Sr3PdO4 in Pmmm by r2SCAN → volume per atom 15.7 Å³/atom
barium metatantalate (BaTa₂O₆) in P6₃/mcm by r2SCAN → volume per atom 15.6 Å³/atom
NaBa2La(CN2)4 in P422 by r2SCAN → volume per atom 14.8 Å³/atom
MgS₅Zn₄ in Pmn2₁ by r2SCAN → volume per atom 19.3 Å³/atom
Al₄As₂Se₃ in Imm2 by r2SCAN → volume per atom 24.3 Å³/atom
Ag₂In₂SeTe₃ in C2 by r2SCAN+rVV10 → volume per atom 31.9 Å³/atom
SiTe₄Y₂ in R-3m by r2SCAN+D4 → volume per atom 32.4 Å³/atom
vanadium pentoxide (V₂O₅) in I4/m by r2SCAN+D4 → volume per atom 14.8 Å³/atom [expt.: V2O5 (Pmmn): volume 12.91 Å³/atom (diffraction)]
strontium zinc oxide (SrZnO₂) in Pnma by r2SCAN → volume per atom 13.8 Å³/atom [expt.: volume 13.90 Å³/atom (diffraction)]
BBi₁₈CIn₄Zr₃₀ in P31m by r2SCAN → volume per atom 22.6 Å³/atom
Ir₂Si in P4/nmm by r2SCAN → volume per atom 14.3 Å³/atom
HgZn4Te5 in R3m by r2SCAN+rVV10 → volume per atom 29.4 Å³/atom
HKMg₂O₁₂RhSb₃ in P-1 by r2SCAN → volume per atom 12.4 Å³/atom
AsGaGe₁₅Hf₇O₄₈ in P1 by r2SCAN → volume per atom 13.7 Å³/atom
C₄N₅S₃ in P2₁/c by r2SCAN+rVV10 → volume per atom 13.2 Å³/atom [expt.: volume 13.66 Å³/atom (293 K, diffraction)]
AlCsGePd₂ in I4/mmm by r2SCAN+rVV10 → volume per atom 22.3 Å³/atom